Computed values

Crystal & Space group & Case & Method & Remark & Result & measured \\
\hline
Hf₂Co₂Cu & No. 127 & - & HSE06 hybrid DFT & doubtful: it relaxed to a cell whose proportions differ from the given one's by over 8% & N(E) within ~0.2 eV of E_F 0.509 states/eV per atom & - \\
BaCrF₆ & No. 225 & - & DFT (PBEsol) & - & N(E) within ~0.2 eV of E_F 0.997 states/eV per atom; near-E_F spin polarization 100 %; G_VRH 15.46 GPa; aggregate Young's modulus Y (VRH) 41.69 GPa; C11 114.0 GPa; C12 11.84 GPa & - \\
Re₅Ni & No. 123 & - & TM & - & N(E) within ~0.2 eV of E_F 1.008 states/eV per atom & - \\
Hf₄MgC₂As & No. 187 & - & DFT (PBEsol) & - & N(E) within ~0.2 eV of E_F 0.622 states/eV per atom & - \\
MgTaCo₂ & No. 225 & using the MgZrCo₂ cell parameters & LAK & - & N(E) within ~0.2 eV of E_F 0.896 states/eV per atom; Fermi-surface average of v_F 2.614 10⁵ m/s; near-E_F spin polarization -28.42 %; maximum spin magnetic moment on a single atom 1.286 μ_B & - \\
Pt2Se3 & R-3m & - & rev-vdW-DF2 & - & N(E) within ~0.2 eV of E_F 0.279 states/eV per atom & - \\
Mg₂NiGaO₆ & No. 146 & ε_biax = +1% in the (0001) plane, all other strains zero & vdW-DF2 & - & N(E) within ~0.2 eV of E_F 0.557 states/eV per atom; near-E_F spin polarization -78.51 %; maximum spin magnetic moment on a single atom 0.186 μ_B & - \\
Cu₂InSn & No. 59 & starting from the Pmmn structure & r2SCAN+SOC & - & N(E) within ~0.2 eV of E_F 0.328 states/eV per atom & - \\
W₃ZrS₇Se & - & 2D slab & SCAN & - & N(E) within ~0.2 eV of E_F 0.433 states/eV per atom & - \\
Ti₂VSi₂ & No. 127 & - & r2SCAN meta-GGA & - & N(E) within ~0.2 eV of E_F 0.495 states/eV per atom & - \\
LaVO₃ & No. 74 & using the LaCrO₃ cell parameters & DFT (PBEsol) & - & N(E) within ~0.2 eV of E_F 0.721 states/eV per atom; maximum spin magnetic moment on a single atom 1.055 μ_B & unstrained LaVO3 (phase not stated): ordered moment = 1.3 μB (for V, C-type antiferromagnetic phase, approximate) \\
FePt & No. 221 & - & vdW-DF-cx & not the ground state & N(E) within ~0.2 eV of E_F 1.400 states/eV per atom; Fermi-surface average of v_F 3.145 10⁵ m/s; near-E_F spin polarization -82.02 %; maximum spin magnetic moment on a single atom 2.958 μ_B & FePt (P4/mmm): ordered moment = 2.8 μB (for Fe) \\
TaZrCoSi₂ & No. 12 & - & LAK & - & N(E) within ~0.2 eV of E_F 0.409 states/eV per atom & - \\
NbTa2Ge2Si4 & Fmm2 & - & HSE06 hybrid DFT & - & N(E) within ~0.2 eV of E_F 0.245 states/eV per atom & - \\
ScAsS₂ & No. 15 & - & DFT (PBEsol) & - & N(E) within ~0.2 eV of E_F 0.201 states/eV per atom & - \\
Co₃PtAl₂ & No. 8 & - & HSE06 hybrid DFT & - & N(E) within ~0.2 eV of E_F 0.270 states/eV per atom; near-E_F spin polarization -7.62 %; maximum spin magnetic moment on a single atom 1.912 μ_B & - \\